When ZnHgS₂O₈ (Pm) is calculated with GGA-PBEsol, the density is 5.280 g/cm³, the mean distance to the nearest neighbour is 1.596 Å, the lattice constant a is 4.791 Å, the lattice constant b is 6.278 Å, the lattice constant c is 4.812 Å and the β of the conventional cell is 95.52 °. When Zn substituting for Cu (6-fold site) in Cu₂Ti₄O (F4̄3m) (1 out of 8) is calculated with LDA (remark: doubtful: it includes the strain energy of another functional's geometry), the substitution energy is -0.35 eV. When Sb substituting for Sn in Sn₄Au (C2/c) (1 out of 24) is calculated with GGA-PBEsol, the lattice constant a is 6.534 Å, the lattice constant b is 11.82 Å, the lattice constant c is 6.457 Å, the mean distance from the doped site to its 4 nearest neighbours is 2.970 Å and the change in volume per atom is -0.046 %. We ran optB88-vdW on a neutral O vacancy (next to 2 Zr) in Ba2TaZrO6 (P4/mmm) (30-atom cell) and found that its density of states within about 0.4 eV of the Fermi level is 0.246 states/eV per atom. When the (100) surface of Zn5S3SeTe (Imm2) (6.0 Å film) is calculated with PET-MAD-S 1.6+D3(BJ) (machine-learned potential), the surface energy is 0.62 J/m². We ran GGA-PBEsol on the (10-10) surface of Hf3Sb2S3 (P-62m) (18.7 Å film) and found that its calculated band gap is 0.00 eV. We ran r²SCAN on Ga₃InSbP₃ (R3m) and found that its volume is 23.6 Å³ per atom. When a (110)-oriented ScNaCs₂F₆ surface (Fm3̄m) (film thickness 12.1 Å) is calculated with GGA-PBE (remark: doubtful: it includes the strain energy of another functional's geometry), the surface energy is 0.40 J/m². We ran PET-MAD-S 1.6 (machine-learned potential) on AgSbS₃ (C2/m) and found that its shear modulus (Hill average) is 7.53 GPa, its Young's modulus (Hill average) is 19.31 GPa, its highest zone-centre vibration of the computed cell is 405.5 cm⁻¹, its Poisson's ratio (Hill average) is 0.283, its longitudinal speed of sound in a polycrystal is 2.429 km/s and its transverse speed of sound in a polycrystal is 1.337 km/s. When the (001) surface of Ba2IrO4 (I4/mmm) (6.5 Å film) is calculated with optB88-vdW, the calculated band gap is 0.00 eV. In the lab, Ba2IrO4 (I4/mmm) shows a band gap of 0.11 eV (film, 295 K, optical absorption edge). We ran PBE0@PBE on a two-dimensional crystal of Sn₃SSe₅ (P31m) (1 ML) (remark: doubtful) and found that its ionization potential is 7.06 eV. We ran rev-vdW-DF2 on a (100)-oriented GaIn₂As₃ surface (I4̄m2) (film thickness 4.2 Å) and found that its ionization potential is 5.14 eV. We ran GGA-PBEsol on Sb substituting for Ti in BaTiO3 (Amm2) (1 in 6) and found that its lattice constant a is 4.000 Å, its lattice constant b is 5.673 Å, its lattice constant c is 5.677 Å, its mean distance from the doped site to its 6 nearest neighbours is 1.997 Å and its change in volume per atom is 0.267 %. When a neutral Al vacancy in In3AlP3As (R3m) (32-atom cell, from the pure elements) is calculated with GGA-PBE, the defect formation energy is 4.60 eV. We ran GGA-PBE on Bi substituting for Si in NbSiC₂ (R3m) (1 out of 7) and found that its density of states within about 0.4 eV of the Fermi level is 0.385 states/eV per atom. When a (010)-cut slab of FeB (iron monoboride) (≈7 Å thick, Fe → Co substitution at the outermost Fe sites) is calculated with GGA-PBE, the density of states within about 0.2 eV of the Fermi level is 0.812 states/eV per atom, the spin polarisation near the Fermi level is -61.20 % and the largest spin moment on one atom is 1.305 μB. When Rh₂LiAs (Fm3̄m) is calculated with r²SCAN, the density of states within about 0.2 eV of the Fermi level is 0.512 states/eV per atom and the mean Fermi velocity is 3.044 10⁵ m/s. When Zr₂BaCaO₆ (Amm2) is calculated with r²SCAN, the volume is 14.3 Å³ per atom. We ran PBE+D3(BJ) on I substituting for S (site 1 of 2) in Sn₃S₂Se₄ (Cm) (1 out of 6) and found that its substitution energy is 0.11 eV. When a two-dimensional crystal of InI (indium monoiodide) (Cmcm) (3L) is calculated with HSE06@PBE, the calculated band gap is 1.96 eV. When a (010)-oriented TaAlLi₄O₆ surface (Amm2) (film thickness 10.3 Å) is calculated with SevenNet-0 (machine-learned potential), the surface energy is 0.47 J/m². When a neutral Al antisite on the P site (next to 3 Al and 1 Ga) in Al₂Ga₃P₄As (Imm2) (30-site supercell, all Δμ = 0 relative to the elemental phases) is calculated with LDA (remark: doubtful: it includes the strain energy of another functional's geometry), the defect formation energy is 3.70 eV. When Ni₂CaO₄ (I4₁/a) is calculated with r²SCAN, the energy of formation is -1.66 eV per atom. When GeBiSbTe₄ (R3m) is calculated with rev-vdW-DF2, the lattice constant a is 4.317 Å, the lattice constant c is 82.90 Å, the density is 6.804 g/cm³, the mean distance to the nearest neighbour is 3.016 Å and the mean spacing of the layers is 13.82 Å. We ran MACE-MPA-0+D3(BJ) (machine-learned potential) on Ga₂SeS (R3m) and found that its volume is 23.5 Å³ per atom. When N substituting for O (site 1 of 8) in ZrTi3O8 (Cm) (1 in 24) is calculated with GGA-PBEsol (remark: doubtful), the largest spin moment on one atom is 0.463 μB. We ran GGA-PBE on a neutral Ti monovacancy (site 2 of 2) in Ti₂SiGe (Pmmm) (32-atom supercell) and found that its mean outward shift of the defect site's first shell of neighbours is -0.031 Å and its largest shift of a host atom is 0.078 Å. When Cd₄Te₃Se (P4̄3m) is calculated with GGA-PBE, the shear modulus (Hill average) is 13.63 GPa, the Young's modulus (Hill average) is 36.48 GPa, the energy of mixing from CdTe and CdSe in the F-43m structure is 9.633 meV/atom, the Poisson's ratio (Hill average) is 0.338, the longitudinal speed of sound in a polycrystal is 3.192 km/s and the transverse speed of sound in a polycrystal is 1.578 km/s. We ran LDA on a two-dimensional crystal of Ti₂AsPCl₂ (Pm) (1 ML) (remark: doubtful) and found that its electron affinity is 4.73 eV. When antifluorite dimagnesium germanide (Fm3̄m) is calculated with GGA-PBEsol, the calculated gap between filled and empty levels is 0.069 eV. We ran LDA on As substituting for Ge in Y2Al2GeSi (C2/m) (16.7% As) and found that its density of states within about 0.4 eV of the Fermi level is 0.295 states/eV per atom. We ran GGA-PBE on Pb substituting for In (4-fold site) in indium(II) telluride-I (1 out of 16) and found that its lattice constant a is 8.554 Å, its lattice constant c is 7.316 Å, its mean distance from the doped site to its 4 nearest neighbours is 3.077 Å and its change in volume per atom is -0.163 %.